DFT results

klockmannite copper(II) selenide [P63/mmc], (0001) biaxial strain, ε_∥ = +1.5%, ε_⊥ = 0 by PBEsol => N(E) within ~0.4 eV of E_F 0.366 states/eV per atom
monoclinic Ru2Co2NiSi10 [Cm], ε_biax = +2% in the (001) plane by BLYP => N(E) within ~0.4 eV of E_F 0.381 states/eV per atom
PtCo4Al7 [Pmmm] by PBEsol => N(E) within ~0.4 eV of E_F 0.543 states/eV per atom
Ti3Mo3Cu7 [R3m] by LDA => N(E) within ~0.4 eV of E_F 1.014 states/eV per atom
rhombohedral Au2CuSn3 [R-3c] by PBE => N(E) within ~0.4 eV of E_F 0.368 states/eV per atom
trigonal TaSiC2 [P3m1], ε_biax = +1.2% in the (0001) plane by AM05 => N(E) within ~0.4 eV of E_F 0.277 states/eV per atom
orthorhombic ordered HfW0.5Mo0.5Si4 [Cmm2] by LDA => N(E) within ~0.4 eV of E_F 0.373 states/eV per atom
NbMoSe4 [Pmma], at 2 GPa by r²SCAN+SOC (remark: doubtful) => N(E) within ~0.4 eV of E_F 0.483 states/eV per atom
monoclinic TaAsO [P21/c] by PBEsol => N(E) within ~0.4 eV of E_F 0.402 states/eV per atom
hexagonal Mo2CoNiP2 [P-62m], 3 GPa by PBE => N(E) within ~0.4 eV of E_F 0.626 states/eV per atom
tetragonal iron(II) oxide [I-4m2], 6 GPa by MS2 => N(E) within ~0.4 eV of E_F 0.628 states/eV per atom, largest atomic spin magnetic moment 1.517 μB; vs measured: FeO (Fm-3m): ordered moment = 4.03 μB (for Fe, for the composition Fe₀.₉₉O, at 8 K, by neutron diffraction, on a powder)
rhombohedral Ru2CoNi2Si10 [R3m], 4 GPa by r2SCAN => N(E) within ~0.4 eV of E_F 0.302 states/eV per atom
wurtzite manganese(II) oxide [P63mc], without spin polarization by PBEsol => N(E) within ~0.4 eV of E_F 0.809 states/eV per atom
monoclinic ZrHf5C6 [C2/m] by PBE => N(E) within ~0.4 eV of E_F 0.147 states/eV per atom
hexagonal HfCo6Ge3Si3 [P-6m2], uniaxially strained by +1.5% along [11-20] by PBEsol => N(E) within ~0.4 eV of E_F 0.682 states/eV per atom, E(ε) − E(0) 2.460 meV per atom, σ (uniaxial, tension positive) 4.395 GPa
hexagonal MoSi2C3 [P63mc] by PBE => N(E) within ~0.4 eV of E_F 0.304 states/eV per atom
WMoN2 [P3m1], +2% biaxial strain in the (0001) plane by r2SCAN => N(E) within ~0.4 eV of E_F 0.375 states/eV per atom, average in-plane normal stress (+ tensile, − compressive) 13.79 GPa
monoclinic Mo3ReS4Te4 [Pm], 2 GPa by PBEsol => N(E) within ~0.4 eV of E_F 0.352 states/eV per atom
hexagonal W2MoReS8 [P-6m2], +4.5% shear, axes [1-100] and [11-20] by rev-vdW-DF2 => N(E) within ~0.4 eV of E_F 0.296 states/eV per atom, E(ε) − E(0) 8.168 meV per atom, shear stress τ 3.196 GPa
LaVO3 [Pnma], +1% biaxial strain in the (001) plane by LDA => N(E) within ~0.4 eV of E_F 0.545 states/eV per atom, spin polarisation near the Fermi level 80.96 %, largest atomic spin magnetic moment 1.414 μB; vs measured: unstrained LaVO3 (distorted perovskite, Pnma): ordered moment = 1.3 μB (for V, neutron scattering)
Co15Al4 [P4/mmm] by PBEsol => N(E) within ~0.4 eV of E_F 1.468 states/eV per atom, spin polarisation near the Fermi level -66.27 %, largest atomic spin magnetic moment 1.791 μB
cubic ordered Cs0.5Rb0.5W2S6 [F-43m] by LDA => N(E) within ~0.4 eV of E_F 0.490 states/eV per atom
rhombohedral ordered PdSe0.75S1.25 [R3], ε_biax = +0.8% in the (0001) plane by r2SCAN => N(E) within ~0.4 eV of E_F 0.565 states/eV per atom, E(ε) − E(0) 0.935 meV per atom, average in-plane normal stress (+ tensile, − compressive) 1.047 GPa
monoclinic Al8C3Si3 [C2/m] by PBE+D3 => N(E) within ~0.4 eV of E_F 0.249 states/eV per atom
monoclinic ordered Hf0.125Ti0.875Si [Cm], uniaxially strained by -0.8% along [010] by PBE => N(E) within ~0.4 eV of E_F 0.404 states/eV per atom
MgSc [R-3m] by r2SCAN => N(E) within ~0.4 eV of E_F 0.922 states/eV per atom
Sn3C2Ge [P63mc], -1.5% biaxial strain in the (11-20) plane by PBEsol => N(E) within ~0.4 eV of E_F 0.183 states/eV per atom, average in-plane normal stress (+ tensile, − compressive) -2.845 GPa
Ni2SSe [P3m1] by LDA => N(E) within ~0.4 eV of E_F 0.750 states/eV per atom
ThTiB4 [Cmmm] by r2SCAN => N(E) within ~0.4 eV of E_F 0.293 states/eV per atom
cubic RuPtAgAl [P-43m] by PBEsol => N(E) within ~0.4 eV of E_F 0.804 states/eV per atom, spin polarisation near the Fermi level -8.33 %, ΔE vs. F-43m order 6.363 meV per atom
FeZn13 [C2/m], +1% biaxial strain in the (001) plane by PBEsol => N(E) within ~0.4 eV of E_F 0.299 states/eV per atom, average in-plane normal stress (+ tensile, − compressive) 1.616 GPa
delta-MoN [P63mc], -2% uniaxial strain along [0001] by PBE => N(E) within ~0.4 eV of E_F 0.392 states/eV per atom, σ (uniaxial, tension positive) -11.49 GPa